Si3GeTe4I4 in P1 by BEEF-vdW → mixing enthalpy with respect to C2/m SiTeI and C2/m GeTeI 2.197 meV atom⁻¹
La2AgCuSi2 in P-6m2 by MACE-MPA-0 (machine-learned potential) → bulk modulus 66 GPa
MoWPbSrO8 in I-4 by DFT-PBEsol → bulk modulus 73 GPa
ZnSbSe2S in P-1 by r²SCAN+D3(BJ) → mean atomic volume 24 Å³ per atom
InBPSb in R3m by DFT-PBEsol → formation energy from the elements 0.1 eV/atom
lead(II) zirconate in R-3c by evGW@r²SCAN → calculated minimum direct band gap 3.609 eV
Li3NbSe2Te2 in Cmm2 by LAK (remark: doubtful: it includes the strain energy of another functional's geometry) → formation energy from the elements -1.0 eV/atom
TiFeO3 in Amm2 by SevenNet-0 (machine-learned potential) (remark: without LO-TO splitting) → highest-frequency Γ mode without LO–TO splitting 552 cm-1; vs measured: TiFeO3 (ilmenite, R-3): highest zone-centre phonon = 681.7 cm⁻¹ (300 K, Raman spectroscopy)
HfSeTe in P3m1, (0001) in-plane biaxial strain of +2% by rVV10 (remark: without LO-TO splitting) → highest-frequency Γ mode without LO–TO splitting 183 cm-1
double perovskite La2MgGeO6, pressure: 10 GPa by PBE0 (remark: without LO-TO splitting) → highest-frequency Γ mode without LO–TO splitting 795 cm-1
Ca2Zn2GeSn in P-6m2, with the lattice vectors of Sr2Zn2GeSn by DFT-HSE06 (remark: without LO-TO splitting) → highest-frequency Γ mode without LO–TO splitting 210 cm-1
Ta3Nb2Ag in P4/mmm by DFT-r2SCAN → bulk resistivity × MFP, c direction 15.76 10⁻¹⁶ Ω m²
Ba2KAsO5 in Immm by r²SCAN+rVV10 → mean atomic volume 16 Å³ per atom
CdPb6Se7 in I4/mmm by DFT-HSE06 → mean atomic volume 29 Å³ per atom
elemental silicon in Ia-3, (110) in-plane biaxial strain of +1.5% by SCC-DFTB (tight binding) (remark: without LO-TO splitting) → highest-frequency Γ mode without LO–TO splitting 458 cm-1; vs measured: unstrained Si (diamond cubic, Fd-3m): highest zone-centre phonon = 520 cm⁻¹ (single crystal, micro-Raman)
HgMg3S4 in P-43m by DFT-PBEsol → G_H 17.35 GPa, VRH-averaged elastic modulus E 47.33 GPa, elastic tensor component C11 70.68 GPa, elastic tensor component C12 51.77 GPa, elastic tensor component C44 26.02 GPa